Simulation summary

* hexagonal-diamond Ge (P63/mmc), (10-10) surface, 3.5 Å film, hydrogen-capped: HSE06 theoretical band gap 2.17 eV
* Ta-Nb compound TaNb3, film, in (110) orientation,, roughly 12 Å in thickness, outermost Nb sites occupied by Au: GGA-PBE theoretical band gap 0.00 eV
* rhombohedral Sb2Se3, 2D slab, 2 ML: LDA theoretical band gap 0.27 eV; vs measured: bulk Sb2Se3 (phase not stated): band gap 1.2 eV (direct, approximate value)
* Cu-Al-Zn-Bi compound Cu12AlZnBi2 (P-6m2): GGA-PBEsol theoretical band gap 0.00 eV
* indium gallium telluride (InGa5Te6) (Cm), 2D slab, thickness 1 layer: HSE06@PBE theoretical band gap 2.04 eV
* Ge1 Hg4 Se8 Ti1 (C2): r²SCAN theoretical band gap 1.01 eV
* α-quartz SiO2(0001) surface, 9.2 Å thick film: HSE06@PBE theoretical band gap 5.51 eV; vs measured: bulk SiO2 (quartz, P3121): band gap 9.0 eV (approximate)
* 2H-GaAs(11-20) surface, 4.0 Å thick film: HSE06 theoretical band gap 2.48 eV; vs measured: bulk GaAs (sphalerite, F-43m): band gap 1.42 eV (298 K)
* Ge1 O6 Ti2 (C222): HSE06 theoretical band gap 5.30 eV
* h-MgO (P63/mmc), (10-10) surface, 9.1 Å film: RPBE theoretical band gap 3.11 eV; vs measured: bulk MgO (rock salt, Fm-3m): band gap 7.83 eV
* MgAl5, (010) film, about 7 Å thick ({110} on the underlying cubic axes), with In for the outermost Al: LDA theoretical band gap 0.00 eV
* hexagonal ReB2(10-10) surface (P63/mmc), 10.1 Å thick film: GGA-PBE theoretical band gap 0.00 eV
* Bi1 Ge2 Sb1 Te5(010) surface (Cm), 9.3 Å thick film: GGA-PBE (remark: doubtful: the gap is so narrow that the bands may be crossed or inverted) theoretical band gap 0.12 eV
* hafnium tungsten nitride (HfWN2) (P-6m2): vdW-DF-cx theoretical band gap 0.00 eV
* CdSnGe2Te2 (R3m), sheet, 1 layer: PBE+D3(BJ) theoretical band gap 0.00 eV
* orthorhombic MgGeN2(100) surface (Pna21), 8.3 Å thick film: PBE+D3 theoretical band gap 1.38 eV; vs measured: MgGeN2 (Pna21): band gap 4.28 eV (film, optical transmittance)